At the DFT (r2SCAN) level, LaRhSi (space group P213) shows a cell volume per atom of 21.8 Å^3/atom.
At the DFT (r2SCAN) level, Al5Ba2O16RbSi3 (space group P1) shows a cell volume per atom of 15.2 Å^3/atom.
At the DFT (r2SCAN) level, KNaSi2 (space group I41/acd) shows a cell volume per atom of 26.8 Å^3/atom.
At the hybrid DFT (HSE06) level, CsPaO3 (space group Pm-3m) shows a cell volume per atom of 17.2 Å^3/atom.
According to DFT (r2SCAN), Ca4NdO5 (space group I4/m) has a cell volume per atom of 14.3 Å^3/atom.
At the DFT (r2SCAN) level, BeC5Y (space group Amm2) shows a cell volume per atom of 10.2 Å^3/atom.
At the DFT (r2SCAN) level, RbTaO3 (space group R3m) shows a cell volume per atom of 13.3 Å^3/atom. Experiment gives RbTaO3 (C2/m) a volume of 16.53 Å³/atom (diffraction).
At the DFT (r2SCAN) level, MoNb4Sn2Ti (space group R3m) shows a cell volume per atom of 18.2 Å^3/atom.
At the vdW-DF-cx level, Na3Se4 (space group C2) shows a cell volume per atom of 27.0 Å^3/atom.
At the r²SCAN+rVV10 level, Cu2VTe2 (space group R-3m) shows a cell volume per atom of 20.2 Å^3/atom.
According to DFT (r2SCAN), CFeMo3Ni2 (space group Fd-3m) has a cell volume per atom of 12.1 Å^3/atom.
At the hybrid DFT (HSE06) level, As6Pt4Sr (space group R-3) shows a cell volume per atom of 19.6 Å^3/atom.
At the DFT (r2SCAN) level, LiSc5Zr3N9 (space group Fmm2) shows a cell volume per atom of 11.5 Å^3/atom.
According to DFT (r2SCAN), AgCd2AsI2 (space group I-4m2) has a cell volume per atom of 34.2 Å^3/atom.
According to r²SCAN+U, FeO6PdPtTi (space group Cccm) has a cell volume per atom of 11.2 Å^3/atom.
At the r²SCAN+U level, Ag3BiNiO6 (space group C2) shows a cell volume per atom of 13.7 Å^3/atom.
At the r²SCAN+rVV10 level, Pb7Bi4Te13 (space group P-1) shows a cell volume per atom of 35.5 Å^3/atom.
According to r²SCAN+U, CsCuO (space group Cmcm) has a cell volume per atom of 26.0 Å^3/atom. When CsCuO (Cmcm) is measured, the volume is 25.60 Å³/atom (diffraction).
According to DFT (r2SCAN), InNaSb2 (space group P-421m) has a cell volume per atom of 31.0 Å^3/atom.
At the vdW-DF-cx level, BiGeO6Sb (space group P312) shows a cell volume per atom of 12.8 Å^3/atom.
At the DFT (r2SCAN) level, GeO6Ta2 (space group C2/c) shows a cell volume per atom of 12.6 Å^3/atom.
At the r²SCAN+rVV10 level, BF7S (space group P213) shows a cell volume per atom of 13.3 Å^3/atom. In experiments on BF7S (Pnma), the volume is 13.77 Å³/atom (diffraction).
At the DFT (r2SCAN) level, Ca4N4ScY (space group R3m) shows a cell volume per atom of 20.2 Å^3/atom.
According to DFT (r2SCAN), B3W (space group P-3m1) has a cell volume per atom of 8.7 Å^3/atom.
According to r²SCAN+rVV10, OsS6V2 (space group P63/mcm) has a cell volume per atom of 17.4 Å^3/atom.
According to DFT (r2SCAN), ScCo2B2 (space group Imm2) has a cell volume per atom of 10.2 Å^3/atom.
At the DFT (r2SCAN) level, AsBe (space group Cmcm) shows a cell volume per atom of 17.8 Å^3/atom.
According to r²SCANh, Cs2GaLuO4 (space group I-4) has a cell volume per atom of 20.2 Å^3/atom.
At the r²SCANh level, Zn3Te2S (space group Cc) shows a cell volume per atom of 25.3 Å^3/atom.
At the HSE06+D3 level, FSSbSeSn (space group C2/m) shows a cell volume per atom of 22.1 Å^3/atom.
At the DFT (r2SCAN) level, AsBePSi (space group Pmm2) shows a cell volume per atom of 17.7 Å^3/atom.
At the DFT (r2SCAN) level, Ga2SiS (space group I-42d) shows a cell volume per atom of 21.5 Å^3/atom.